Computed values

Q: What does DFT (PBEsol) give for the silver magnesium rhodium hydride AgMgRhH$_6$ (space group F-43m, #216)?
A: The wavenumber of the lowest-lying optical phonon at the Brillouin zone centre (negative if imaginary) is -320.5 cm^-1, the mean high-frequency relative permittivity is 6.368, the static refractive index n(0) averaged over directions is 2.523 and the birefringence Δn (n$_e$ − n$_o$) is 0.000.

Q: What does vdW-DF3-opt1 give for the Zr-Ga-Al compound ZrGaAl$_2$ (space group I4/mmm, #139) (at 15 gigapascals)?
A: The volume per atom is 15.5 Å3/atom.

Q: What does DFT (PBEsol) give for the Ru-Ni-Ga compound RuNi$_2$Ga$_3$ (space group P4/mmm, #123)?
A: The wavenumber of the lowest-lying optical phonon at the Brillouin zone centre (negative if imaginary) is 87.29 cm^-1.

Task: estimate the DFT (PBEsol) result for Ga$_4$B$_3$Sb$_7$ (space group R3m, #160).
Answer: B$_0$ 66 GPa

Task: estimate the MS-B86bl result for GaIn$_4$As$_4$Sb (space group I-4m2, #119).
Answer: calculated band gap E$_g$ 0.00 eV

Task: estimate the DFT (PBEsol) result for the barium magnesium hydride BaMg$_2$H$_6$ (space group P4/mmm, #123) (remark: without LO-TO splitting).
Answer: maximum zone-center phonon frequency (no LO-TO splitting) 1746 cm^-1

Task: estimate the DFT (r2SCAN) result for the cesium silver magnesium telluride CsAgMgTe$_2$ (space group I-4m2, #119) (under uniaxial strain of +1.5% in the [100] direction).
Answer: wavenumber of the lowest-lying optical phonon at the Brillouin zone centre (negative if imaginary) 41.69 cm^-1, mean high-frequency relative permittivity 5.365 and static refractive index n(0) averaged over directions 2.316

Task: estimate the hybrid DFT (HSE06) result for the Mo-Ru compound MoRu (space group P-6m2, #187) (remark: without LO-TO splitting).
Answer: maximum zone-center phonon frequency (no LO-TO splitting) 142 cm^-1

Task: estimate the DFT (r2SCAN) result for tetragonal HfThBr8 (space group I-4m2, no. 119) (in the HfThCl8 lattice).
Answer: wavenumber of the lowest-lying optical phonon at the Brillouin zone centre (negative if imaginary) -52.25 cm^-1

Experimentally, ZnO (P63mc) has a highest zone-centre phonon of 552 cm⁻¹ (the silent B1 mode, at 10 K, by inelastic neutron scattering, on a single crystal).
Q: What does DFT (PBEsol) give for rock-salt zinc oxide (under uniaxial strain of +1% in the [001] direction) (remark: without LO-TO splitting)?
A: The maximum zone-center phonon frequency (no LO-TO splitting) is 249 cm^-1.

Task: estimate the PET-OMAD-S (machine-learned potential) result for K2MgCdP2 (space group P-4m2).
Answer: volume per atom 24.6 Å3/atom

Q: What does HSE06+BSE give for the cesium yttrium thallium sulfide CsY$_2$TlS$_4$ (space group P-6m2, #187)?
A: The refractive index n at 589 nm with electron-hole interaction is 2.630.

Q: What does OFR2 give for In$_5$P$_4$Sb (space group Imm2, #44) (-2.4% isotropic strain within the (100) plane)?
A: The calculated min. direct gap is 0.450 eV.

Q: What does DFT (LDA) give for ScAgGa (space group P-6m2)?
A: The formation enthalpy is -0.51 eV/atom.

Q: What does DFT (LDA) give for CaMgYZn (space group P4mm)?
A: The mean magnitude of the group velocity on the Fermi surface is 2.844 10⁵ m/s.

Task: estimate the DFT (r2SCAN) result for KRbCdSnCl6 (space group R3).
Answer: formation enthalpy -1.66 eV/atom